{"formula": "InN", "sg": "F-43m", "case": "-0.8% (001) biaxial strain", "xc": "PBEsol", "remark": "without LO-TO splitting", "highest optical phonon frequency at Γ [cm-1]": 461, "expt.": "InN (F-43m): highest zone-centre phonon 457 cm⁻¹ (film, Raman scattering)"}
{"formula": "ordered Sn0.5Ge0.5O2", "sg": "Pnc2", "xc": "r²SCAN", "remark": "without LO-TO splitting", "highest optical phonon frequency at Γ [cm-1]": 779}
{"formula": "AgCaSbO4", "sg": "I-4", "xc": "MACE-MPA-0 (machine-learned potential)", "remark": "doubtful: it relaxed to a cell whose proportions differ from the given one's by over 8%; without LO-TO splitting", "highest optical phonon frequency at Γ [cm-1]": 711}
{"formula": "ZrAgNi4", "sg": "F-43m", "xc": "HSE06", "remark": "without LO-TO splitting", "highest optical phonon frequency at Γ [cm-1]": 362}
{"formula": "LuRhF6", "sg": "R-3", "xc": "r²SCAN", "remark": "without LO-TO splitting", "highest optical phonon frequency at Γ [cm-1]": 615}
{"formula": "Pd2LaMg", "sg": "R-3m", "xc": "MACE-MPA-0 (machine-learned potential)", "remark": "without LO-TO splitting", "highest optical phonon frequency at Γ [cm-1]": 261}
{"formula": "ZrKCs2OH5", "sg": "I4mm", "case": "+1% strain along the [100] axis, no transverse cell relaxation", "xc": "PBEsol", "remark": "without LO-TO splitting", "highest optical phonon frequency at Γ [cm-1]": 1432}
{"formula": "Al4AgMg", "sg": "C2/m", "xc": "PBEsol", "remark": "without LO-TO splitting", "highest optical phonon frequency at Γ [cm-1]": 308}
{"formula": "ZnBiCl", "sg": "Cmcm", "xc": "HSE06+D3(BJ)", "remark": "without LO-TO splitting", "highest optical phonon frequency at Γ [cm-1]": 236}
{"formula": "AlFe4VGe2", "sg": "R-3m", "xc": "PET-OMat-S (machine-learned potential)", "remark": "without LO-TO splitting", "highest optical phonon frequency at Γ [cm-1]": 340}
{"formula": "ZnMg3RbPAs2", "sg": "Pmm2", "xc": "PET-OMat-S+D3(BJ) (machine-learned potential)", "remark": "without LO-TO splitting", "highest optical phonon frequency at Γ [cm-1]": 332}
{"formula": "Ni2CoPtSi2", "sg": "P4mm", "case": "fixed PtPdNi2Si2 cell", "xc": "r²SCAN", "remark": "without LO-TO splitting", "highest optical phonon frequency at Γ [cm-1]": 447}
{"formula": "Mg2CaP2O8", "sg": "R-3", "xc": "r²SCAN", "remark": "without LO-TO splitting", "highest optical phonon frequency at Γ [cm-1]": 1193}
{"formula": "ZnSnSe2", "sg": "R3m", "case": "under 4 GPa pressure", "xc": "vdW-DF2", "remark": "without LO-TO splitting", "highest optical phonon frequency at Γ [cm-1]": 225}
{"formula": "ordered AlP0.5Sb0.5", "sg": "R3m", "xc": "MACE-MPA-0 (machine-learned potential)", "remark": "without LO-TO splitting", "highest optical phonon frequency at Γ [cm-1]": 416}
{"formula": "InAl4P2As3", "sg": "R3m", "xc": "r²SCAN", "remark": "without LO-TO splitting", "highest optical phonon frequency at Γ [cm-1]": 442}